DFT results

r²SCAN gives Th2GeP2 in P4/nmm a crystallographic density D_x of 8.04 g cm⁻³, a formation energy with respect to competing phases of 102 meV atom⁻¹, a cohesive energy E_c of 5.80 eV/atom and a density of states at the Fermi energy of 0.27 per eV per atom. r²SCAN+rVV10 predicts that manganese tin oxide (MnSnO3) in R3c has a heat of formation of -1.93 eV/atom. r²SCAN gives europium chromium boride (EuCr2B6) in Immm a maximum atomic magnetic moment μ_max of 6.56 Bohr magnetons, a μ_0M_s of 0.00 T and an abs((N_↑ − N_↓)/(N_↑ + N_↓)) at E_F of 0.0 %. r²SCAN+rVV10 predicts that AgFeSiO4 in I-4 has a net magnetization of 0.00 μB per atom. HSE06 predicts that rubidium platinum selenide (Rb2PtSe5) in P2_1/m has a calculated band gap of 1.20 eV. r²SCAN+U predicts that potassium iron palladium fluoride (KFePdF6) in Imma has a net magnetization of 0.33 μB per atom. r²SCAN gives the La-Be-Al compound LaBeAl3 in I4mm a shear modulus G of 65 GPa and a Young's modulus E of 154 GPa. r²SCAN gives the Cr-Ni-Rh compound CrNiRh in Imm2 a maximum atomic magnetic moment μ_max of 2.50 Bohr magnetons, a μ_0M_s of 0.00 T, an abs((N_↑ − N_↓)/(N_↑ + N_↓)) at E_F of 0.0 % and a ferromagnetic stabilization energy relative to the lowest competing magnetic order of -188 meV per magnetic atom. r²SCAN+U predicts that Fe2GeO5 in P1 has a crystallographic density D_x of 5.40 g cm⁻³ and a formation energy with respect to competing phases of 38 meV atom⁻¹. r²SCAN+rVV10 gives rubidium cobalt oxide (RbCoO2) in Cmcm a shear modulus G of 17 GPa and a Young's modulus E of 45 GPa. r²SCAN predicts that sodium calcium titanium oxide (NaCa2TiO4) in C2/c has a net magnetization of 0.00 μB per atom. PBE predicts that Sc7BCl12 in R-3 has a net magnetization of 0.08 μB per atom. r²SCAN gives the Ca-Lu-Ni compound Ca2LuNi9 in R-3m a calculated band gap of 0.00 eV. HSE06 gives the Yb-Cu-Bi compound YbCuBi in P6_3/mmc a calculated band gap of 0.00 eV. r²SCAN+rVV10 gives sodium nickel aluminum oxide (NaNi2AlO6) in Cm (no spin) a shear modulus G of 57.3 GPa and a Young's modulus E of 143 GPa. r²SCAN+rVV10 predicts that ThRuSe3 in Pnma has a calculated lowest direct bandgap of 0.71 eV. r²SCAN gives BaI2 in P-62m a net magnetization of 0.00 μB per atom. r²SCAN+rVV10 gives cesium sodium chloride (Cs3NaCl2) in P-3m1 an atomic volume of 51.9 Å³ per atom. r²SCAN predicts that GdIr4Zn in P-6m2 has a crystallographic density D_x of 16.10 g cm⁻³, a cohesive energy E_c of 6.13 eV/atom and a density of states at the Fermi energy of 0.66 per eV per atom. HSE06 predicts that Ca3PN in Pm-3m has a calculated band gap of 1.63 eV. HSE06 gives silver iron selenide (AgFe3Se5) in C222_1 a calculated band gap of 0.92 eV. Measurements on TaB (Cmcm) find a volume of 11.21 Å³/atom (diffraction). PBE gives tantalum boride (TaB) in Fm-3m an atomic volume of 12.2 Å³ per atom. r²SCAN gives tantalum iron phosphide (TaFeP) in P-62m a net magnetization of 0.00 μB per atom. Measurements on KCuO2 (Cmcm) find a volume of 17.39 Å³/atom (diffraction). PBE gives KCuO2 in Cmcm an atomic volume of 18.3 Å³ per atom. r²SCAN+rVV10 predicts that Pd3Si4Br22 in P-1 has a calculated band gap of 1.20 eV. r²SCAN+rVV10 gives potassium tantalum sulfide (KTaS3) in Cc an atomic volume of 25.7 Å³ per atom. r²SCAN gives manganese nickel copper arsenide (Mn2NiCuAs2) in P-4m2 a net magnetization of 1.50 μB per atom. Experiment gives Co2CrAl (Fm-3m) a saturation moment per atom of 0.388 μB (ground state). r²SCAN+rVV10 gives L21 Co2CrAl a net magnetization of 0.75 μB per atom. r²SCAN predicts that CsRbMgBr2Cl2 in Pnma has a calculated lowest direct bandgap of 5.32 eV. r²SCAN+U predicts that aluminum titanium vanadium oxide (Al2TiVO6) in P1 has a heat of formation of -3.07 eV/atom. r²SCAN gives NiPO4 in C2/c (remark: the magnetic order is undecided) a maximum atomic magnetic moment μ_max of 0.97 Bohr magnetons, a μ_0M_s of 0.20 T, an abs((N_↑ − N_↓)/(N_↑ + N_↓)) at E_F of 20 % and a ferromagnetic stabilization energy relative to the lowest competing magnetic order of 3.3 meV per magnetic atom. r²SCAN+U predicts that rubidium manganese bromide (Rb2MnBr6) in Fm-3m has an atomic volume of 31.9 Å³ per atom.